First-principles data

elpasolite (K2NaAlF6), +1.5% (111) biaxial strain, out-of-plane dimension fixed by GLLB-SC => computed smallest direct gap 12.59 eV
rutile GeO2 (P42/mnm), +1% biaxial strain in the (001) plane by r2SCAN meta-GGA => lowest optical phonon at the zone centre (negative if imaginary) 169.6 cm⁻¹, mean electronic relative permittivity 4.044, long-wavelength refractive index (mean over directions) 2.011; vs observed: unstrained GeO2 (P42/mnm): electronic permittivity 4.1 (in the basal plane); unstrained GeO2 (crystalline, 6-coordinated Ge, P42/mnm): refractive index 2.016 (at 589 nm, mean over crystal directions if anisotropic)
HfRe2 (No. 194), +1.5% equibiaxial strain in (0001) by LDA (VWN) => density of states within about 0.4 eV of the Fermi level 0.893 states/eV per atom
Si3GeO8 (No. 148), -1.5% equibiaxial strain in (0001) by CHGNet 0.3.0 (machine-learned potential) => volume 8 Å³/atom
R-phase BiFeO3, +3.6% (0001) biaxial strain, out-of-plane dimension fixed by WC => hole mass (harmonic mean over directions) 3.390 m_e, largest spin moment on one atom 3.629 μB; vs observed: unstrained BiFeO3 (perovskite, R3c): ordered moment 3.7 μB (for Fe, neutron diffraction)
Mg2ZrGeO6 (No. 25) by HSEsol => computed smallest direct gap 4.320 eV
AlB3N2P2, nanosheet by DFT (PBEsol) => ionization energy 5.3 eV
La2TiCoO6 (Fm-3m) by TPSS => net moment 0.3 μB/atom
WMoRu6 (No. 187), +1% equibiaxial strain in (0001) by DFT (PBEsol) => volume 14 Å³/atom
PbSi3 (No. 42) by DFT (PBE) => energy of formation 0.3 eV/atom
MgFeSe2 (No. 8) by PET-OMat-S (machine-learned potential) (remark: without LO-TO splitting) => top optical phonon 292 cm-1
B4NP2As (No. 38), 4 GPa by DFT (PBEsol) => longest distance from As to its first shell of neighbours 2.018 Å, change in volume -2.141 %
Cs2CuF6 (No. 225), -1.5% equibiaxial strain in (001) by PET-OMat-S (machine-learned potential) => volume 21 Å³/atom; vs observed: unstrained Cs2CuF6 (Fm-3m): volume 19.41 Å³/atom (diffraction)
ZrTiSnSe6, nanosheet, in-plane εxx = εyy = +1.2% by HSE06 hybrid DFT => computed band gap 1.0 eV
B6P (No. 166), 1.5 GPa by PET-OMat-S (machine-learned potential) (remark: without LO-TO splitting) => top optical phonon 1044 cm-1
CoNiAl2 (P4/mmm), at 1.5 GPa by rSCAN => density of states within about 0.2 eV of the Fermi level 0.490 states/eV per atom, mean Fermi velocity 4.168 10⁵ m/s